Computed values

## tetragonal Pd5AlSi [#123]
r²SCAN results
volume: 14.8 Å³/atom

## monoclinic LiRuF5 [#15]
r²SCAN results
volume: 12.8 Å³/atom

## RbK5Cl6 [C2/m]
r²SCAN+rVV10 results
volume: 31.1 Å³/atom

## TiRhPdIn [F-43m]
r²SCAN results
volume: 16.0 Å³/atom

## orthorhombic Zr3C2 [#70]
r²SCAN results
volume: 15.7 Å³/atom

## trigonal CsAgAl2Br8 [#147]
r²SCAN+rVV10 results
volume: 31.4 Å³/atom

## monoclinic CoRuF5 [#15]
r²SCAN+U results
volume: 13.0 Å³/atom

## rhombohedral Ca3Pb(CO3)4 [#155]
r²SCAN results
volume: 13.1 Å³/atom

## cubic GdRhTe [#216]
r²SCAN results
volume: 23.4 Å³/atom

## tetragonal TiCu5Zn4 [#123]
r²SCAN results
volume: 12.8 Å³/atom

## hexagonal La10Ga3Ge3 [#189]
r²SCAN results
volume: 31.2 Å³/atom

## tetragonal Cu2ZnF8 [#124]
r²SCAN results
volume: 11.8 Å³/atom

## trigonal EuNiSbH [#156]
r²SCAN results
volume: 18.0 Å³/atom

## orthorhombic BaHoFe2O5 [#51]
r²SCAN+U results
volume: 12.9 Å³/atom
experiment: volume = 12.94 Å³/atom (diffraction)

## YSc2HfP4 [P2/m]
r²SCAN results
volume: 19.4 Å³/atom

## triclinic C13H19ClO3 [#2]
r²SCAN+rVV10 results
volume: 8.1 Å³/atom

## rhombohedral Li2MnGe3O8 [#166]
r²SCAN+U results
volume: 10.4 Å³/atom

## NiPdCuGa [F-43m]
r²SCAN results
volume: 12.6 Å³/atom

## cubic Mn2RhSi [#216]
r²SCAN results
volume: 13.2 Å³/atom

## La3MgZn4 [R-3m]
r²SCAN results
volume: 24.6 Å³/atom

## tetragonal SrCu6Sn2 [#123]
r²SCAN results
volume: 17.6 Å³/atom

## Li3MnFeO6 [C2]
r²SCAN+U results
volume: 9.0 Å³/atom

## triclinic TaS2Br2 [#2]
r²SCAN+rVV10 results
volume: 24.4 Å³/atom

## rhombohedral Hf2AsS2 [#166]
r²SCAN+rVV10 results
volume: 21.3 Å³/atom